First-principles data

AlBPSb [P3m1], at the lattice parameters of GaBPSb by HSE06@PBE -> calculated E_gap 1.28 eV
TaB [Cmcm] by RPBE -> calculated E_gap 0.00 eV [observed: band gap = 0 eV (a metal, no gap)]
Li3As [P63/mmc], on the lattice of Li3P by PBE+D3(BJ) -> calculated E_gap 0.50 eV
fluorite-type TiH2, pressure: 2 GPa by PBE -> calculated E_gap 0.00 eV [observed: TiH2 (Fm-3m) at ambient pressure: band gap = 0 eV (metallic, no gap)]